formula, space group, system, functional, remark, result, observed
LaCuOSe, P4/nmm, "(100) surface, 8.0 Å film", MACE-MPA-0 (machine-learned potential), -, surface formation energy 0.71 J/m2, -
Ag3H4LiPt2, C2, -, SCAN, doubtful: it includes the strain energy of another functional's geometry, heat of formation -0.07 eV atom⁻¹, -
Al4Tb, Imma, -, DFT (r2SCAN), doubtful, electronic DOS in a window of about ±0.4 eV centered on the Fermi energy 0.764 states/eV per atom; spin polarization ratio near the Fermi energy -64.68 %, -
CaNi2Si, P6_3/mmc, "substitutional Zn impurity at the Ni site, 1 in every 16 substituted", PW91, doubtful: it includes the strain energy of another functional's geometry, energy of substitution 0.42 eV, -
CdS4Zn3, P-43m, "substitutional Sb impurity at the Cd site, 1 in every 4 substituted", DFT (PBEsol), -, calculated largest gap near E_F 1.235 eV; calculated gap between the highest occupied and lowest unoccupied levels 0.000 eV, "Cd0.25Zn0.75S (alloy, P63mc): band gap = 3.2 eV (film, optical absorption)"
CuH3K, I4/mcm, -, DFT (r2SCAN), -, a-axis length 5.804 angstrom; c 6.930 angstrom, -
BiHfPd, I4mm, "(110) facet, 14.3 Å slab", DFT (PBE), -, surface formation energy 0.98 J/m2, -
delta′-niobium nitride, P6_3/mmc, "(10-10) facet, 7.7 Å slab", DFT (PBE), -, electronic DOS in a window of about ±0.2 eV centered on the Fermi energy 0.474 states/eV per atom, -
Na2Ti2Sb2O, I4/mmm, -, r2SCAN+rVV10, "doubtful: the average over energy may be far from the value at the Fermi level itself, and can even change the other way", electronic DOS in a window of about ±0.4 eV centered on the Fermi energy 0.441 states/eV per atom, -
CdMgTe4Zn2, Pm, -, DFT (LDA), -, harmonic mean of the directional hole effective masses 0.241 m₀; alloy formation enthalpy from the Pm parent compounds CdZn3Te4 and CdMg3Te4 15.56 meV atom⁻¹, -
Cd2MgS4Zn, I-4, -, GLLB-SC, -, harmonic mean of the directional hole effective masses 0.508 m₀, -
F4MnNi, Cmmm, -, WC, -, max. atomic spin moment m_s 4.497 μB, -